Computed values

compound, space group, system, method, remark, result, observed
NbY6Se12, "R-3, no. 148", -, MACE-MPA-0 (machine-learned potential), -, isotropic shear modulus μ (Hill approximation) 12.78 GPa; E_VRH 34.86 GPa; elastic modulus C11 58.63 GPa; elastic modulus C12 39.67 GPa; elastic modulus C13 30.26 GPa; elastic modulus C33 65.60 GPa, -
CuCdCa4O6, "C2/m, no. 12", -, HSE06, doubtful, effective mass of electrons 0.75 m_0, -
molybdenum diarsenide (MoAs2), "Fd-3m, no. 227", -, PBEsol, without LO-TO splitting, highest optical phonon frequency at Γ 337 1/cm, -
Si2CGe, "Pmn21, no. 31", +2.4% uniaxial strain along [010], BEEF-vdW, -, V/N 15.2 Å^3/atom, -
hafnium diselenide (HfSe2), "Pnma, no. 62", -, r2SCAN, -, computed bandgap 0.66 eV, HfSe2 (1T): band gap 1.1 eV (indirect)
Zn3MgS4, "C2/m, no. 12", -, LDA, doubtful: the gap is so narrow that the bands may be crossed or inverted, computed lowest direct bandgap 0.406 eV, "Zn0.75Mg0.25S (alloy, P63mc): band gap 3.95 eV (film, 300 K, optical transmission)"
Hf2PbSrO6, "Imm2, no. 44", "+2% uniaxial strain along [001], other dimensions held", PBEsol, -, "lowest ω_opt(Γ) (< 0 if imaginary) 35.15 1/cm; relative permittivity εr (electronic contribution, averaged over directions) 5.397; static refractive index n(0) averaged over directions 2.323", -
ZnMgSi2Sb3P, "P1, no. 1", -0.8% uniaxial strain along [001], r2SCAN, without LO-TO splitting, highest optical phonon frequency at Γ 434 1/cm, -
BeK2Rb2P2, "R3m, no. 160", -, r2SCAN+D3(BJ)-ATM, -, V/N 33.5 Å^3/atom, -
Al6Zn2Ni, "P-62m, no. 189", -, r2SCAN, -, V/N 14.9 Å^3/atom, -
LiC2O2, "C2/m, no. 12", -, HSE06, -, length of lattice vector a 7.320 Å; unit cell dimension b 9.506 Å; unit cell dimension c 3.348 Å; density 1.854 g/cc; mean nearest-neighbor separation 1.386 Å; β angle of the conventional unit cell 104.5 degrees, "a = 7.107, b = 9.563, c = 3.297 Å (295 K, X-ray powder diffraction, on the paper's own axes)"
Li2KAsBr6, "R-3, no. 148", -, HSE06, -, computed lowest direct bandgap 4.049 eV, -
copper dialuminide (CuAl2), "P21/m, no. 11", -, mBEEF, -, V/N 14.1 Å^3/atom, CuAl2 (I4/mcm): volume 14.96 Å³/atom (diffraction)
B3AlN3As, "Amm2, no. 38", at 1.5 GPa, AM05, -, V/N 8.9 Å^3/atom, -
InTi3N, "Pmmm, no. 47", -, HSE06, -, computed bandgap 0.00 eV, -
CASN (CaAlSiN3), "P21, no. 4", -, HSEsol, -, computed lowest direct bandgap 4.715 eV; directionally averaged hole effective mass (harmonic mean) 1.668 m_0; isotropic shear modulus μ (Hill approximation) 102.0 GPa; E_VRH 259.4 GPa; isotropic Poisson ratio (VRH) 0.271; longitudinal wave velocity of the polycrystalline aggregate 9.919 km/s, "CaAlSiN3 (Cmc21): optical gap 5.3 eV (powder, absorption edge, approximate, diffuse reflection)"